Computed values

r2SCAN+rVV10 run on cesium lead trifluoride (R3m) finished: average volume per atom = 22 Å³/atom; vs measured: CsPbF3 (Pm-3m): volume = 21.77 Å³/atom (diffraction)
r2SCAN run on Sm2O2(SO4) (C2/c) (remark: 4f levels left out) finished: calculated bandgap = 5.8 eV
r2SCAN+rVV10 run on LaAs2 (Cc) finished: magnetic moment = 0.0 μB per atom
r2SCAN run on rubidium bismuth oxide RbBiO3 (Pm-3m) finished: formation enthalpy = -1.2 eV atom⁻¹
r2SCAN run on GeNbS4 (C2/m) finished: formation enthalpy = -0.7 eV atom⁻¹
r2SCAN run on BaSn2BrF5 (P4mm) finished: theoretical density = 5.50 g/cm^3, ΔE vs. competing phases = 21 meV/atom, E_coh = 4.35 eV atom⁻¹
r2SCAN run on Na3Y(BO3)2 (P2_1/c) finished: formation enthalpy = -2.7 eV atom⁻¹
r2SCAN run on cattierite (cobalt disulfide) finished: ω_max(Γ) without LO-TO splitting = 426 1/cm, minimum optical vibrational frequency = 172 1/cm, RMS phonon frequency = 278 1/cm
r2SCAN run on erbium niobium carbide ErNb4C5 (I4/m) finished: average volume per atom = 12 Å³/atom
PBEsol, harmonic run on CsCl-type YZn, at: M finished: lowest non-acoustic phonon frequency at Γ using the PBEsol functional (negative values denote imaginary modes) = 148 1/cm, GGA-PBEsol frequency of the top Gamma-point phonon excluding the LO shift = 148 1/cm, min ω_ph(q) over cell-doubling q (PBEsol, < 0 if imaginary) = 42 1/cm, most negative phonon frequency (PBEsol, 0 if no imaginary modes) = 0 1/cm, PBEsol highest phonon frequency ω_max = 174 1/cm, average phonon wavenumber in GGA-PBEsol = 113 1/cm
linear response in PBEsol run on thallium indium telluride TlIn3Te2 (P3m1) finished: λ_e-ph = 0.68
r2SCAN run on lead aluminum sulfide PbAl2S4 (Cccm) finished: magnetic moment = 0.0 μB per atom
PBEsol run on Pd2HgZn (P4/mmm) finished: electrical resistivity due to phonon scattering at 300 K along the least resistive direction = 3.16 μΩ·cm, ρ_max/ρ_min over crystal directions = 1.60, Ziman resistivity ρ_e-ph at T = 77 K = 0.81 μΩ·cm, phonon-limited temperature coefficient of resistivity α (300 K) = 0.35 % per K, Drude relaxation time at 300 K = 26.5 fs, unscreened plasma energy ħω_p calculated with the PBEsol functional = 6.63 eV
r2SCAN run on Sr3MnN3 (P63/m) finished: average volume per atom = 19 Å³/atom
r2SCAN, static, by perturbation theory run on quartz-type gallium orthophosphate finished: powder-averaged static SHG coefficient = 0.65 pm/V, largest static nonlinear optical coefficient d for parallel polarisations = 0.94 pm/V
r2SCAN+rVV10 run on Cs2ZnOs(CN)6 (Fm-3m) finished: magnetic moment = 0.0 μB per atom
r2SCAN run on palladium platinum hydride Pd2PtH2 (Immm) finished: theoretical density = 12.86 g/cm^3, ΔE vs. competing phases = 82 meV/atom, E_coh = 3.72 eV atom⁻¹, electronic DOS g(E_F) = 0.34 per eV per atom
HSE06 run on cubic molybdic oxide finished: calculated E_g (direct) = 1.94 eV; vs measured: MoO3 (orthorhombic alpha-MoO3, Pnma): smallest direct gap = 3.2 eV (nanostructure, diffuse reflectance spectroscopy)
r2SCAN+rVV10, averaged at 300 K run on cadmium nickel bromide CdNiBr4 (R-3m) finished: ⟨m_h*⟩ = 2.43 m_e
r2SCAN+rVV10 run on KPdTlAs2 (Cmcm) finished: formation enthalpy = -0.4 eV atom⁻¹
r2SCAN+rVV10 run on In2ZrOF4 (Pnma) finished: formation enthalpy = -2.8 eV atom⁻¹
r2SCAN+D4 run on (HF)3(NF3) (P2_1) finished: formation enthalpy = -1.2 eV atom⁻¹
G₀W₀@r2SCAN run on Si3P2 (Imma), start: r²SCAN finished: minimum over k of E_c(k) − E_v(k) in r2SCAN-based G0W0 = 1.69 eV, offset of the smallest direct gap above the band gap in G0W0 starting from r2SCAN = 0.00 eV
r2SCAN run on barium strontium titanium oxide BaSr2TiO5 (Immm) finished: optical dielectric constant = 4.30, frequency of the lowest-lying optic mode at the zone centre = 58 1/cm, highest phonon frequency at Γ with the non-analytical term correction = 667 1/cm, average frequency of the IR-active modes = 78 1/cm
r2SCAN run on Nb6AlTe (P4/nmm) finished: average volume per atom = 19 Å³/atom
r2SCAN+rVV10 run on rubidium yttrium copper selenide RbY2CuSe4 (Cmcm) finished: m_e* = 0.63 m_e
r2SCAN run on K2MgZnP2 (Pmmn) finished: m_e* = 0.22 m_e
r2SCAN run on CaF2-type cobalt disilicide finished: electron-phonon resistivity at 300 K = 9 μΩ·cm; vs measured: resistivity = 15 μΩ cm (fluorite, 298 K, approximate)
an independent-particle absorption spectrum (r2SCAN, shifted to HSE06's gap) run on CuH (P63mc) finished: high-frequency dielectric constant ε_∞ in the independent-particle approximation = 10.01, zero-frequency birefringence at the independent-particle level = 0.062, long-wavelength refractive index (IPA) = 3.16, difference in optical absorption threshold between polarizations = 0.55 eV, calculated absorption onset relative to the band gap = 0.93 eV
r2SCAN run on lithium magnesium tantalum oxide Li3Mg4TaO8 (Cm) finished: magnetic moment = 0.0 μB per atom
r2SCAN run on zinc gallium tin phosphide ZnGaSnP3 (Cm) finished: m_e* = 0.24 m_e
r2SCAN, harmonic run on NaBaSi2O6 (Fm-3m) finished: minimum optical phonon frequency at q = 0 (r2SCAN, imaginary given as negative) = 182 1/cm, maximum Γ-point phonon frequency ω_max (r²SCAN, no non-analytic term correction) = 770 1/cm, lowest cell-doubling phonon frequency (r2SCAN, negative if imaginary) = 117 1/cm, frequency of the most unstable phonon mode from r2SCAN (negative, or 0 if all modes are stable) = 0 1/cm, maximum phonon frequency (r2SCAN) = 770 1/cm, first moment of the normalized r2SCAN phonon density of states = 350 1/cm